formula  symmetry  functional  remark  heat of formation [eV per atom]  expt.
Ta2MoCrN4  P-6m2  PET-OMat-S (machine-learned potential)  -  -0.69  -
Sr4Ca2SnGeTe8  C2/m  HSE06  -  -1.43  -
Rh2Al5  P6_3/mmc  r2SCAN-L  doubtful: it includes the strain energy of another functional's geometry  -0.73  -
Hf2ZrW3N6  P3  LAK  doubtful: it includes the strain energy of another functional's geometry  -1.05  -
Cs2Ga3  I4/mmm  BLYP  doubtful: it includes the strain energy of another functional's geometry  -0.21  -
Sr4MgZnAs4  Cm  PBEsol  -  -1.01  -
Ru4TaNb3C6  P1  PET-OMat-S (machine-learned potential)  -  -0.09  -
NaYTl2Cl6  R-3  HSE06  -  -1.86  -
SnAgAuInBi  P3m1  r2SCAN  -  0.09  -
Ti3Nb2Al2  R-3m  r2SCAN  -  -0.26  -
Mg12Zn2InGa3  P-6  SevenNet-0 (machine-learned potential)  -  -0.10  -
Sn3PtS8  P2/m  MS-PBEl  doubtful: it includes the strain energy of another functional's geometry  -0.35  -
MgCdHg4S6  Cm  LDA  doubtful: it includes the strain energy of another functional's geometry  -0.50  -
NaSe  P6_3/mmc  HSE06  -  -0.93  formation enthalpy -193.9 kJ/mol, or -1.005 eV/atom (reaction calorimetry in liquid ammonia)
Cs2SiH6  P-3m1  PBEsol  -  -0.24  -
Pt6AlIn  Fm-3m  r2SCAN  -  -0.55  -